Calculated properties

compound, space group, system, theory, remark, result, observed
In3AlNAs3, P3m1, +2.4% (0001) biaxial strain, GFN1-xTB (tight binding), -, volume 23.2 Å³/atom, -
NbWSi3C5, P3m1, -, SevenNet-l3i5 (machine-learned potential), without LO-TO splitting, highest zone-center phonon frequency 859 cm-1, -
In4N2AsSb, Pmm2, -, PET-OMAD-S (machine-learned potential), without LO-TO splitting, highest zone-center phonon frequency 422 cm-1, -
manganese aluminum, Pm-3m, +0.75% strain applied along the [111] axis, TM, -, net magnetic moment 0.95 μB/atom, -
La4SeS3O4, Cm, -, PBEsol+D3, doubtful, hole mass (harmonic mean over directions) 0.851 m_e, -
FeRh4AuGa2, P4/mmm, -, LDA, -, volume 13.5 Å³/atom, -
TiGeSe, P4/nmm, -, PET-OMAD-S (machine-learned potential), -, shear modulus (Hill average) 68.81 GPa; Young's modulus (Hill average) 171.1 GPa; elastic constant C11 190.1 GPa; elastic constant C12 88.38 GPa; elastic constant C13 65.95 GPa; elastic constant C33 181.2 GPa, -
CdZn7Te8, R3m, -, r2SCAN, -, formation energy -0.56 eV/atom, -
K2Pt4SeS5, Cm, same cell size and shape as Rb2Pt4SeS5, r²SCANh, -, calculated band gap 2.03 eV, -
SrZn2Sn2, P2_1/m, -, HSE06, -, density of states within about 0.2 eV of the Fermi level 0.154 states/eV per atom, -
Mg4MnSTe4, I-4, -, r2SCAN, -, net magnetic moment 0.50 μB/atom, -
WMn2AlB4, Pmmm, -, HSE06, doubtful, shear modulus (Hill average) 127.9 GPa; Young's modulus (Hill average) 282.5 GPa; Poisson's ratio (Hill average) 0.104; longitudinal speed of sound in a polycrystal 6.095 km/s; transverse speed of sound in a polycrystal 4.052 km/s; elastic Debye temperature 618.7 K, -
Ni2ZrSnO6, R3, spins ferromagnetic, HSE06, -, largest spin moment on one atom 1.722 μB, -
Cs2CaZn2S4, C2/m, +2% strain applied along the [010] axis, MGGAC, -, calculated band gap 3.53 eV, -
Zn4CdS3Se2, R3m, -, r2SCAN, -, formation energy -0.60 eV/atom, -
CaTiIrAl, P4/nmm, -1.5% (110) biaxial strain, LAK, -, volume 17.5 Å³/atom, -
silver aluminium diselenide, Amm2, -, SOGGA, -, calculated band gap 0.00 eV, AgAlSe2 (I-42d): band gap = 2.55 eV
WMo2ReS8, -, "atomically thin sheet, εxx = +2%, other strain components zero, x ∥ shortest lattice vector", PBEsol, -, work function 4.06 eV, -
Rb2KCu3Sb2, R-3m, -, r2SCAN, -, median energy of the optical transitions 3.407 eV, -
W2Si3C5, Imm2, -, PBEsol, -, density of states within about 0.2 eV of the Fermi level 0.410 states/eV per atom, -
lithium antimony hexafluoride, Fm-3m, -, SCAN+rVV10, -, formation energy -2.75 eV/atom, -
PuIn2, Cmmm, +2.25% (100) biaxial strain, HSE06, not the ground state, calculated band gap 0.00 eV, -
TiFe5Co3, Imm2, -, PBEsol, doubtful, density of states within about 0.2 eV of the Fermi level 0.697 states/eV per atom; spin polarisation near the Fermi level -49.75 %; largest spin moment on one atom 2.448 μB, -
CaInZnSi2, I-4m2, -, r2SCAN, -, volume 20.9 Å³/atom, -